| crystal | symmetry | system | experiment | theory | remark | result |
|---|---|---|---|---|---|---|
| tetragonal SrPtSi3 | I4mm, tetragonal | - | - | PET-OMat-S (machine-learned potential) | - | formation energy from the elements -0.65 eV atom⁻¹ |
| Cu2TiSe2Te | Imm2 | - | - | HSE06 | - | d_max from Cu to its first coordination shell 2.650 Å |
| rhombohedral SnSi5C6 | R3, rhombohedral | under uniaxial strain of -1% in the [0001] direction | - | GFN1-xTB (tight binding) | - | hole effective mass (harmonic mean over directions) 0.943 mₑ; strain energy per atom 1.492 meV per atom; uniaxial stress (tension positive) -4.135 GPa |
| rhombohedral La2PbTiO6 | R3, rhombohedral | - | - | HSE06 | - | unit-cell parameter a 5.879 Å; unit-cell edge length c 15.61 Å; mass per unit volume 6.703 g/cm³; nearest-neighbor distance averaged over all atoms 2.102 Å |
| tetragonal Na2La2BiCl5 | I4/mmm, tetragonal | - | - | r2SCAN-L | doubtful: the gap is so narrow that the bands may be inverted | electron effective mass 0.19 mₑ |
| trigonal RhAgNiAl5 | P3m1, trigonal | - | - | r2SCAN | - | near-Fermi-level density of states (DOS, window half-width ≈ 0.2 eV) 0.220 states/eV per atom |
| monoclinic C8H6S2 | P2_1/c, monoclinic | under uniaxial strain of +0.75% in the [001] direction | C8H6S2 (P21/c): a = 7.734, b = 5.729, c = 8.933 Å (single crystal, 133 K, single-crystal X-ray diffraction, on the paper's own axes) | HSE06+D3 | - | unit-cell parameter a 8.479 Å; b lattice parameter 5.814 Å; unit-cell edge length c 8.240 Å; mass per unit volume 1.443 g/cm³; nearest-neighbor distance averaged over all atoms 1.195 Å; d_min(H–first shell) 1.079 Å |
| tetragonal CeRuBiO | P4/nmm, tetragonal | - | - | r2SCAN | doubtful: the cell isn't fully relaxed | formation energy from the elements -1.59 eV atom⁻¹ |
| rhombohedral ScBiS3 | R3c, rhombohedral | -1% isotropic strain within the (0001) plane | - | r2SCAN | - | strain energy per atom 1.715 meV per atom; mean in-plane normal stress in the tension-positive convention -1.091 GPa |
| orthorhombic V3B4 | Immm, orthorhombic | under uniaxial strain of +3% in the [001] direction | unstrained V3B4 (Immm): volume = 8.52 Å³/atom (diffraction) | PBEsol | - | volume per atom 8.5 Å3/atom |
| orthorhombic tungsten disilicide | Pnma, orthorhombic | -0.8% isotropic strain within the (001) plane | - | mBEEF | - | near-Fermi-level density of states (DOS, window half-width ≈ 0.4 eV) 0.099 states/eV per atom |
| C20H14N2O8 | P-1 | at 2 GPa | - | r2SCAN+D3(BJ) | - | ΔV/V0 -8.605 % |